Computed values

- monoclinic In₂Na₂S₃Se (C2), constrained to the Ag₂In₂S₃Se lattice: HSE06 theoretical minimum direct energy gap 3.169 eV; vs measured: unstrained NaInS1.5Se0.5 (alloy, R-3m): band gap 2.89 eV (optical reflectance)
- orthorhombic zinc metagermanate (Amm2): mBJ theoretical minimum direct energy gap 3.517 eV
- tetragonal Au₂Ca₂F₂SeTe (P4mm): HISS theoretical minimum direct energy gap 1.443 eV, harmonic average of the effective mass of holes over crystal directions 0.734 m₀
- monoclinic MgS₂Se₄Zn₅ (Cm), -1% strain applied along the [001] axis: PBEsol theoretical minimum direct energy gap 1.569 eV
- orthorhombic O₄SiSn (Cmmm): WC theoretical minimum direct energy gap 2.133 eV
- GaAl2P3 (Imm2), -1% uniaxial strain along [100]: HSE06 theoretical minimum direct energy gap 2.574 eV
- rhombohedral CuLuS₂ (R3̄m): HSE06 theoretical minimum direct energy gap 2.845 eV
- CsScC2S6 (R-3): TASK theoretical minimum direct energy gap 1.819 eV
- trigonal C₃HfSi₂ (P3m1): HSE06 theoretical minimum direct energy gap 1.754 eV
- ε-indium(II) selenide, ε = -3% along [0001], all other strain components zero: HSE06+D3 theoretical minimum direct energy gap 1.026 eV; vs measured: unstrained InSe (P-6m2): band gap 1.31 eV (4 K, near-band-edge photoluminescence peak)
- Tl2AsF5 (I4mm): rSCAN theoretical minimum direct energy gap 4.159 eV
- tetragonal BiIn₂Ni₄SbTi₄ (I4̄), biaxial ε_∥ = -1%, (001) plane: r²SCAN+SOC theoretical minimum direct energy gap 0.491 eV